Calculated properties

1. InGa$_{2}$Al$_{3}$As$_{4}$Sb$_{2}$ (Cm), uniaxial strain ε = -3% along [100]: DFT-r2SCAN (remark: without LO-TO splitting) highest phonon wavenumber at q = 0 (without LO–TO splitting) 365 1/cm
2. ordered Hf$_{0.5}$Ti$_{0.5}$Ru (Fm$\bar{3}$m), +1.2% equibiaxial strain in (001): DFT-HSE06 (remark: without LO-TO splitting) highest phonon wavenumber at q = 0 (without LO–TO splitting) 236 1/cm
3. HfZr3Au2 (P4mm): DFT-r2SCAN (remark: without LO-TO splitting) highest phonon wavenumber at q = 0 (without LO–TO splitting) 209 1/cm
4. PbZn$_{3}$STe$_{3}$ (R3m), same cell size and shape as HgZn$_{3}$STe$_{3}$: DFT-r2SCAN (remark: without LO-TO splitting) highest phonon wavenumber at q = 0 (without LO–TO splitting) 319 1/cm
5. ordered Rb$_{0.8}$Cs$_{0.2}$H (R$\bar{3}$m): PET-MAD-S 1.6 (machine-learned potential) (remark: without LO-TO splitting) highest phonon wavenumber at q = 0 (without LO–TO splitting) 737 1/cm
6. HgGaBr$_{4}$ (P$\bar{1}$): r2SCAN+D3(BJ) (remark: without LO-TO splitting) highest phonon wavenumber at q = 0 (without LO–TO splitting) 295 1/cm
7. Ni$_{2}$AgCuIn$_{2}$ (P3m1), -2% equibiaxial strain in (11$\bar{2}$0): SevenNet-l3i5 (machine-learned potential) (remark: without LO-TO splitting) highest phonon wavenumber at q = 0 (without LO–TO splitting) 204 1/cm
8. rhombohedral perovskite KNbO$_{3}$: DFT-PBEsol (remark: without LO-TO splitting) highest phonon wavenumber at q = 0 (without LO–TO splitting) 568 1/cm [lab value: highest zone-centre phonon = 600 cm⁻¹ (A1(TO) frequency)]
9. Pt$_{2}$Rh$_{3}$Al$_{5}$ (P4/mmm): MACE-MPA-0 (machine-learned potential) (remark: without LO-TO splitting) highest phonon wavenumber at q = 0 (without LO–TO splitting) 335 1/cm
10. KSnS$_{3}$ (P$\bar{1}$): DFT-PBEsol (remark: without LO-TO splitting) highest phonon wavenumber at q = 0 (without LO–TO splitting) 457 1/cm
11. rhombohedral graphite (C) (R$\bar{3}$m), shear strain of +3.38% between the [1$\bar{1}$00] and [11$\bar{2}$0] directions: GFN1-xTB (tight binding) (remark: without LO-TO splitting) highest phonon wavenumber at q = 0 (without LO–TO splitting) 1519 1/cm [lab value: unstrained C (diamond, Fd-3m): highest zone-centre phonon = 1332 cm⁻¹ (single crystal, Raman)]
12. Sc$_{2}$AsTe (R$\bar{3}$m): PET-MAD-S 1.6 (machine-learned potential) (remark: without LO-TO splitting) highest phonon wavenumber at q = 0 (without LO–TO splitting) 246 1/cm
13. Ba10CaLa (I4/mmm), +2% biaxial strain in the (100) plane: DFT-PBEsol (remark: without LO-TO splitting) highest phonon wavenumber at q = 0 (without LO–TO splitting) 116 1/cm
14. MoPt2-type VPt$_{2}$, +2% equibiaxial strain in (001): PET-MAD-S 1.6 (machine-learned potential) (remark: without LO-TO splitting) highest phonon wavenumber at q = 0 (without LO–TO splitting) 190 1/cm
15. VPbO$_{2}$ (R$\bar{3}$m), uniaxial strain ε = +1% along [1$\bar{1}$00]: DFT-r2SCAN (remark: without LO-TO splitting) highest phonon wavenumber at q = 0 (without LO–TO splitting) 520 1/cm
16. Nb$_{2}$Mn (I4/mcm): MACE-MPA-0 (machine-learned potential) (remark: without LO-TO splitting) highest phonon wavenumber at q = 0 (without LO–TO splitting) 249 1/cm
17. CaMgLa2 (Fm-3m): DFT-PBEsol (remark: without LO-TO splitting) highest phonon wavenumber at q = 0 (without LO–TO splitting) 181 1/cm
18. In$_{5}$GaAs$_{2}$Sb$_{4}$ (C2), +4.5% equibiaxial strain in (001): SOGGA (remark: without LO-TO splitting) highest phonon wavenumber at q = 0 (without LO–TO splitting) 205 1/cm
19. ordered Mg$_{0.8}$Zn$_{0.2}$O (I4/mmm), at 9 gigapascals: DFT-PBEsol (remark: without LO-TO splitting) highest phonon wavenumber at q = 0 (without LO–TO splitting) 662 1/cm
20. Y$_{3}$As$_{2}$ (R$\bar{3}$m): HSE12s (remark: without LO-TO splitting) highest phonon wavenumber at q = 0 (without LO–TO splitting) 209 1/cm
21. KIBr2 (R-3m): DFT-PBEsol (remark: without LO-TO splitting) highest phonon wavenumber at q = 0 (without LO–TO splitting) 164 1/cm
22. RuLaBa2O6 (P-1): DFT-PBEsol (remark: not the ground state; without LO-TO splitting) highest phonon wavenumber at q = 0 (without LO–TO splitting) 729 1/cm
23. InGeSb2 (R-3m), on the lattice of InSnSb2: PET-OMat-S (machine-learned potential) (remark: without LO-TO splitting) highest phonon wavenumber at q = 0 (without LO–TO splitting) 75 1/cm
24. MoP (P-6m2), +2.4% uniaxial strain along [1-100], other dimensions held: DFT-r2SCAN (remark: without LO-TO splitting) highest phonon wavenumber at q = 0 (without LO–TO splitting) 399 1/cm [lab value: unstrained MoP (P-6m2): highest zone-centre phonon = 409 cm⁻¹ (single crystal, Raman at room temperature)]
25. TiNbZn$_{2}$ (P4/mmm), uniaxial strain ε = -1% along [100]: DFT-r2SCAN (remark: without LO-TO splitting) highest phonon wavenumber at q = 0 (without LO–TO splitting) 296 1/cm
26. Rh$_{2}$Pt (Immm): HISS (remark: without LO-TO splitting) highest phonon wavenumber at q = 0 (without LO–TO splitting) 187 1/cm
27. CdSc$_{3}$C (Pm$\bar{3}$m): DFT-HSE06 (remark: without LO-TO splitting) highest phonon wavenumber at q = 0 (without LO–TO splitting) 409 1/cm
28. Zr$_{2}$VRh (P4/mmm), same cell size and shape as Ta$_{2}$VRh: DFT-HSE06 (remark: without LO-TO splitting) highest phonon wavenumber at q = 0 (without LO–TO splitting) 286 1/cm
29. ZrNbN$_{2}$ (P4/mmm): optB88-vdW (remark: without LO-TO splitting) highest phonon wavenumber at q = 0 (without LO–TO splitting) 489 1/cm
30. Co$_{3}$Si (P6$_{3}$/mmc), uniaxial strain ε = -1.2% along [0001]: DFT-PBEsol (remark: without LO-TO splitting) highest phonon wavenumber at q = 0 (without LO–TO splitting) 391 1/cm
31. Rb$_{3}$AsO$_{4}$ (P6$_{3}$): DFT-HSE06 (remark: without LO-TO splitting) highest phonon wavenumber at q = 0 (without LO–TO splitting) 818 1/cm
32. In4GaAs5 (I-4): DFT-r2SCAN (remark: without LO-TO splitting) highest phonon wavenumber at q = 0 (without LO–TO splitting) 241 1/cm [lab value: In0.8Ga0.2As (alloy, F-43m): highest zone-centre phonon = 250 cm⁻¹ (far-infrared reflectivity)]